How well do first-principles methods describe Ce2Ni2In (P4/mbm)?

### Lattice constant c
| source | value | notes |
|---|---|---|
| DFT-PBE | 3.655 Å | calculated |
| lab | 3.722 Å | polycrystal, X-ray powder diffraction |
| lab | 3.751 Å | U3Si2 type |

### Lattice constant a
| source | value | notes |
|---|---|---|
| DFT-PBE | 7.537 Å | calculated |
| lab | 7.499 Å | U3Si2 type |
| lab | 7.53 Å | polycrystal, X-ray powder diffraction |